HSE06@PBE predicts that Mg2ZrSnO6 (P4/mmm, no. 123) has a calculated bandgap energy of 2.47 eV.
GW (G₀W₀@PBE) predicts that LuTaO4 (P-4m2, no. 115) (remark: doubtful) has a calculated bandgap energy of 2.30 eV.
GGA-PBEsol gives SnWO5 (Pmm2) a calculated bandgap energy of 0.26 eV.
PBE0 predicts that ScInAlN3 (P3m1) has a calculated bandgap energy of 3.61 eV.
GGA-PBEsol gives W3Ag (P2/m, no. 10) (-3% strain along [010], no Poisson relaxation) a calculated bandgap energy of 0.00 eV.
rev-vdW-DF2 gives RuRh (P2/m, no. 10) ((010) biaxial strain, ε = +0.75%) a calculated bandgap energy of 0.00 eV.
GGA-PBE gives AgTlI2 (P4/mmm) a calculated bandgap energy of 0.75 eV.
RPBE predicts that Fe3Pd4Pt (I4/mmm, no. 139) has a calculated bandgap energy of 0.00 eV.
GGA-PBE predicts that RuB4 (Pnnm) (at 4 GPa) has a calculated bandgap energy of 0.00 eV.
HSE predicts that an atomically thin sheet of NbSeI2 (+2.4% in-plane biaxial strain) has a calculated bandgap energy of 1.50 eV.
r²SCAN predicts that theta-Al2O3 (C2/m, no. 12) has a calculated bandgap energy of 5.63 eV. Measurements on it find a band gap of 7.4 eV (θ).
HSE06@PBE gives SnGeO4 (P21/c) (+0.5% biaxial strain in the (001) plane) a calculated bandgap energy of 2.79 eV.
PBE+D3(BJ) gives MgPb2S2Se (Imm2, no. 44) a calculated bandgap energy of 0.58 eV.
PBE0@PBE predicts that AlGaB2P4 (P-42m, no. 111) has a calculated bandgap energy of 2.06 eV.
SCAN gives HfVN2 (P4/mmm, no. 123) (spin-polarized, FM) a calculated bandgap energy of 0.00 eV.
HSE06@PBE gives Bi2O2S (R3m) a calculated bandgap energy of 1.77 eV.
GGA-PBEsol predicts that rhombohedral BiAlO3 (R3c) has a calculated bandgap energy of 2.79 eV.
PBE0 predicts that Li3Bi (P63/mmc) (-1.6% uniaxial strain along [0001]) has a calculated bandgap energy of 1.54 eV. In the lab, unstrained Li3Bi (Fm-3m) shows a band gap of 0.7 eV (thermal gap).
r2SCAN+SOC gives CaMg2Sb2 (P-3m1, no. 164) ((10-10) biaxial strain, ε = +2.4%) a calculated bandgap energy of 0.86 eV.
DFT-LDA gives NaH (Fm-3m) a calculated bandgap energy of 3.22 eV.
r²SCAN gives wurtzite GaP (P63mc, no. 186) ((0001) biaxial strain, ε = +1.5%) a calculated bandgap energy of 1.48 eV. In the lab, GaP (P63mc) shows a band gap of 2.19 eV (nanostructure, film, 10 K, photoluminescence excitation).
LAK predicts that ordered Sn0.25Ge0.75 (P-6m2, no. 187) has a calculated bandgap energy of 0.00 eV.
vdW-DF predicts that Ge2V2O5 (P-3m1, no. 164) has a calculated bandgap energy of 0.00 eV.
HSE gives ordered Si0.5Sn0.5 (P63mc, no. 186) a calculated bandgap energy of 0.75 eV.
PBE0@PBE predicts that La2Se3 (R-3m, no. 166) has a calculated bandgap energy of 3.58 eV. Experimentally, La2Se3 (I-43d) has a band gap of 2.3 eV.
optB88-vdW gives Zr2N2ClBr (Pmm2, no. 25) a calculated bandgap energy of 1.83 eV.
PBE+D3 predicts that KRbFBr (Pmmm) (at 3 GPa) has a calculated bandgap energy of 4.89 eV.
rSCAN gives Sr2PbTiO6 (P4mm, no. 99) a calculated bandgap energy of 1.22 eV.
SCAN gives Ge2Si (Imm2, no. 44) a calculated bandgap energy of 0.72 eV.
GGA-PBEsol predicts that InBi (Pmmn, no. 59) ((001) plane strained biaxially by -3%, remaining dimensions unchanged) has a calculated bandgap energy of 0.00 eV.
GGA-PBEsol gives BeGeBi2 (P3m1, no. 156) a calculated bandgap energy of 0.00 eV.
WC predicts that ferroelectric orthorhombic ZrO2 has a calculated bandgap energy of 3.80 eV. Measurements on ZrO2 (P21/c) find a band gap of 5.5 eV.